Compound & Space group & Functional & Remark & V/N [Å³ per atom] & experiment \\
\hline
Ga2PAs & P3m1 & PET-OMAD-S (machine-learned potential) & - & 21.4 & - \\
Zn5Se4Te & I-4m2 & Stillinger-Weber (force field) & - & 24.0 & - \\
ordered NaLiTe₀.₅Se₀.₅ & R3m, #160 & PET-MAD-S 1.6 (machine-learned potential) & - & 24.9 & - \\
InGaAs2 & Cm & DFT (r2SCAN) & - & 25.6 & - \\
AsGa₃Sb₂ & Cmc2₁, #36 & MACE-MPA-0+D3(BJ) (machine-learned potential) & - & 26.7 & - \\
AlB2-type Al₂Th & - & r2SCAN+rVV10 & - & 23.3 & volume 23.13 Å³/atom (diffraction) \\
2H-BaMnO₃ & P6₃/mmc, #194 & DFT (PBEsol) & not the ground state & 13.4 & volume 13.54 Å³/atom (diffraction) \\
O₄SiTi & Pmc2₁, #26 & SevenNet-l3i5 (machine-learned potential) & - & 19.6 & - \\
CHfNZr & R3m, #160 & DFT (r2SCAN) & - & 12.3 & - \\
ordered Hf₀.₅Ti₀.₅Si & P2₁/m, #11 & PET-MAD-S 1.6 (machine-learned potential) & - & 15.9 & - \\
ordered MgS₀.₇₅Se₀.₁₂₅Te₀.₁₂₅ & Cm, #8 & DFT (PBEsol) & - & 24.1 & - \\
orthorhombic PSi & Cmc2₁, #36 & r2SCAN+D3(BJ) & - & 20.5 & volume 20.64 Å³/atom (293 K, diffraction) \\
W2Ni & I4/mmm & DFT (PBEsol) & - & 14.1 & - \\
ordered In₀.₇₅Ga₀.₂₅Se₀.₅S₀.₅ & P3m1, #156 & DFT-LDA & - & 25.6 & - \\
Na & Im-3m & DFT (r2SCAN) & - & 37.3 & volume 37.71 Å³/atom (5 K, diffraction) \\
LaSiGeTaO8 & I-4m2 & DFT (PBEsol) & - & 12.1 & - \\
FeSb2 & Pnnm & SevenNet-0 (machine-learned potential) & - & 20.4 & volume 20.32 Å³/atom (diffraction) \\
CsCl-type RuSi & - & DFT (PBEsol) & - & 12.3 & - \\
CsCl-type BrCs & Pm3̄m, #221 & PBE+D3(BJ) & - & 40.0 & - \\
ordered CsPbCl₁.₅IBr₀.₅ & Pmmm, #47 & DFT-LDA & - & 38.7 & - \\
ordered Na₀.₁₂₅Li₀.₈₇₅F & Fm3̄m, #225 & DFT (PBEsol) & - & 8.6 & - \\
NbSe2Br2 & C2/m & PBE+D3(BJ) & - & 25.1 & volume 25.58 Å³/atom (293 K, diffraction) \\
NbWO4 & Cmmm & PET-OMAD-S (machine-learned potential) & - & 11.3 & - \\
Ge₃IrLa & I4mm, #107 & DFT (PBE) & - & 20.3 & - \\
PtW & Pmma, #51 & SevenNet-l3i5 (machine-learned potential) & - & 15.6 & - \\
Al₃Zn₂ & C2/m, #12 & SevenNet-0 (machine-learned potential) & - & 16.2 & - \\
chalcopyrite P₂SnZn & - & CHGNet 0.3.0 (machine-learned potential) & - & 23.2 & - \\
InO₇Si₂Y & C2, #5 & DFT-LDA & - & 12.1 & - \\
Pb2HfTiO6 & P4mm & DFT (PBEsol) & - & 13.3 & - \\
GeO₃Ti & R3̄, #148 & DFT-LDA & - & 13.0 & - \\
α-GaO₄P & P3₁21, #152 & MACE-MPA-0 (machine-learned potential) & - & 13.8 & volume 12.74 Å³/atom (293 K, diffraction) \\
Ag4Al3GaSe4Te4 & C2 & DFT (PBEsol) & - & 26.9 & - \\